First-principles data

According to DFT-r2SCAN, CuAu6Zn2 (space group P4_2/mnm) has a ΔEf of -0.14 eV atom⁻¹.

At the DFT-r2SCAN level, Pt6AuSn (space group Fm-3m) shows a ΔEf of -0.16 eV atom⁻¹.

At the HSEsol level, ZnAlPSe (space group R3m) (NSP calculation) shows a ΔEf of -0.77 eV atom⁻¹.

According to DFT-r2SCAN, Heusler Co2MnSi (space group Fm-3m) has a ΔEf of -0.49 eV atom⁻¹. When Co2MnSi (Fm-3m) is measured, the formation enthalpy is -169 kJ/mol (at 298 K, by direct synthesis calorimetry).